Calculated properties

| Formula | Symmetry | Functional | Remark | Volume [Å³ per atom] | experiment |
|---|---|---|---|---|---|
| Pu | P63/m | DFT-PBEsol | doubtful | 19.1 | Pu (P21/m): volume 20.03 Å³/atom (diffraction) |
| tetragonal SrAg<sub>2</sub>GeSi | I4mm, tetragonal | MS-PBEl | - | 20.8 | - |
| Ti3CoS6 | R-3 | SevenNet-0 (machine-learned potential) | - | 16.6 | - |
| cubic perovskite CsPbF<sub>3</sub> | - | DFT (LDA) | - | 20.8 | volume 21.77 Å³/atom (diffraction) |